DFT results

formula & symmetry & case & theory & remark & result & experiment \\
\hline
Y4PoTe5 & #43 & - & hybrid DFT (HSE06) & - & calculated least direct gap 1.08 eV; calculated band gap with spin-orbit coupling 0.62 eV & - \\
SrBeGeO4 & #9 & - & DFT (r2SCAN) & - & net moment 0.00 μB/atom & - \\
Hf8Al2Pb2N5 & #164 & - & DFT (r2SCAN) & - & density 11.80 g/cm³; cohesive energy 6.36 eV/atom; states at Fermi level 0.397 per eV per atom & - \\
RbMo5O8 & #12 & - & r2SCAN+U & - & volume 13.7 Å³/atom & - \\
Se2O5 & #14 & - & r2SCAN+rVV10 & - & density 3.72 g/cm³; energy above competing phases 80 meV/atom; cohesive energy 3.38 eV/atom & - \\
CsZn4Ga5Te3Se9 & #1 & - & hybrid DFT (HSE06) & - & calculated band gap 2.60 eV & - \\
CrICl & #8 & - & r2SCAN+U+rVV10 & - & largest atomic moment 3.50 μB; magnetisation 0.00 T; lead of parallel spins over the best other order -6 meV per magnetic atom & - \\
Pd5Ge3 & #15 & - & DFT (r2SCAN) & - & net moment 0.00 μB/atom & - \\
Co6NbTe4 & #123 & - & DFT (r2SCAN) & - & calculated band gap 0.00 eV & - \\
Pb2Pa2O7 & #227 & - & r2SCAN+rVV10 & - & bulk modulus 118 GPa & - \\
Y2AlGe & #11 & - & DFT (r2SCAN) & the magnetic order is undecided & net moment 0.11 μB/atom & - \\
zinc-blende BP & F-43m & - & DFT (r2SCAN) & - & energy of formation -0.48 eV/atom & formation enthalpy -115.5 kJ/mol (cubic, 298 K) \\
LiNd2I3 & #139 & - & DFT (r2SCAN) & - & shear modulus 12 GPa; Young's modulus 31 GPa & - \\
WSb2O6 & #14 & - & DD-r2SCANH with spin-orbit coupling & - & calculated band gap 3.22 eV & WSb2O6 (P-1): band gap 2.38 eV (nanostructure, UV-vis absorption edge of a suspension) \\
TiNi8InGa6 & #123 & - & r2SCAN+rVV10 & - & density 8.82 g/cm³; energy above competing phases 60 meV/atom; cohesive energy 4.43 eV/atom; states at Fermi level 0.48 per eV per atom & - \\
Sc4Ti9C11 & #12 & - & DFT (r2SCAN) & the magnetic order is undecided & largest atomic moment 0.06 μB; magnetisation 0.07 T; size of the spin polarisation at Fermi level 41 % & - \\
NaPd3Si2 & P6/mmm & - & DFT (r2SCAN) & - & density 6.58 g/cm³; energy above competing phases 98 meV/atom; cohesive energy 4.32 eV/atom; states at Fermi level 0.44 per eV per atom & NaPd3Si2 (orthorhombic, Imm2): density 6.68 g/cm³ (directly measured, not X-ray density) \\
YAP (YAlO3) & - & (100) surface plane & DFT (r2SCAN) & - & surface energy 1.81 J/m2 & - \\
K3V2AsO8 & P1 & - & DFT (r2SCAN) & - & calculated least direct gap 3.09 eV & - \\
AuCu3-type ScIn3 & Pm-3m & - & DFT (r2SCAN) & - & shear modulus 23 GPa; Young's modulus 61 GPa & - \\
Na2HfO3 & C2/m & - & DFT (r2SCAN) & - & volume 12.2 Å³/atom & - \\
KMgAs & #129 & (001) surface plane & band alignment in G0W0 (on r2SCAN's bands) & - & ionisation energy by G0W0 3.00 eV; electron affinity by G0W0 at the most stable face 0.55 eV & - \\
CsSc6Fe2Os2Te2 & #123 & - & DFT (r2SCAN) & - & calculated band gap 0.00 eV & - \\
CuNi4O5 & C2/m & (201) surface & r2SCAN+U & - & surface energy 0.89 J/m2 & - \\
Cu6As2Se & #129 & - & DFT (r2SCAN) & - & volume 14.2 Å³/atom & - \\
Rb2Pd3S4 & #69 & neutral vacant S site & DFT (r2SCAN) & - & change of the net moment by a vacancy 0.00 μB & - \\
Ba4Pt2Bi & #122 & (100) surface plane & r2SCAN+rVV10 & - & surface energy 0.47 J/m2 & - \\
CoSc4AlNb6O24 & #2 & - & DFT (r2SCAN) & - & density 5.01 g/cm³; cohesive energy 6.74 eV/atom & - \\
Sc3ZrSi3Bi & #63 & - & r2SCAN+rVV10 & - & energy of formation -0.81 eV/atom & - \\
Bi26ThSe19S3 & R3 & - & vdW-DF-cx & - & net moment 0.00 μB/atom & - \\
monoclinic GaAlO3 & #12 & - & HSE06 with spin-orbit coupling where it matters, over all directions & - & mean electron mass 0.36 m_e & - \\
CaMgGe3 & #223 & (210) surface plane & DFT (r2SCAN) & perhaps lowered by a distortion & surface energy 0.44 J/m2 & - \\